Calculated properties

compound  space group  system  functional  remark  result  observed
ScSbTe3  R3m  -  HSE06+D3  -  net magnetic moment μ 0.00 μB per atom  -
trigonal CoNi8  P-3m1  -  r2SCAN  -  formation enthalpy 0.00 eV atom⁻¹  -
Sc5Si6  Cmmm  -  a learned potential, on slabs that it relaxed and DFT didn't  -  mean surface energy γ of the equilibrium morphology (slabs relaxed by ML force field, not by DFT) 1.37 J m-2; area fraction of the dominant facet family in the Wulff shape (MLIP-relaxed slabs, no DFT relaxation) 40 %; equilibrium morphology flatness from MLFF-optimised slabs without DFT re-optimisation 1.003; elongation of the equilibrium crystal shape from slabs relaxed with a machine-learned potential rather than DFT 1.13; ECS sphericity from MLFF-relaxed slabs without DFT relaxation 0.92  -
orthorhombic ZnSiAsP  I2_12_12_1  -  r²SCAN+rVV10  -  theoretical band gap E_g 1.35 eV  -
monoclinic AgRhS2  P2_1/m  -  r²SCAN+D4  -  net magnetic moment μ 0.00 μB per atom  -
hexagonal YIr3B2  P6/mmm  -  LDA  -  volume per atom 12.9 A^3/atom  YIr3B2 (C2/m): volume = 13.18 Å³/atom (diffraction)
orthorhombic HgNb2O6  Pbcn  -  r2SCAN  -  net magnetic moment μ 0.00 μB per atom  -
Sn3Si  P-4m2  (112) surface  r²SCAN+rVV10  -  surface energy γ 0.89 J m-2  -
ScHf2N3  P-3m1  (10-12) surface  r2SCAN  on (10−12), nearest to N and Sc  r2SCAN E_act for H2O_ads dissociation 0.21 eV; r2SCAN dissociative adsorption energy of H2O (adjacent fragments) -0.78 eV; E_TS(H2O dissociation, r²SCAN) -0.482 eV  -
triclinic Ge8Si15CS48  P1  -  r²SCANh  -  net magnetic moment μ 0.00 μB per atom  -
B2C18O4F12  P21/c  -  r2SCAN  -  D_calc 2.08 g cm⁻³; energy above the convex hull of competing phases 222 meV atom⁻¹; crystal binding energy relative to isolated atoms 5.85 eV atom⁻¹  -
hexagonal HfTiAl  P6_3/mmc  -  r2SCAN  -  largest atom-resolved magnetic moment 0.75 μ_B; J_s 0.00 T; abs(P(E_F)) 0.00 %; energy by which FM order is favored over the best competing order -24 meV per magnetic atom  -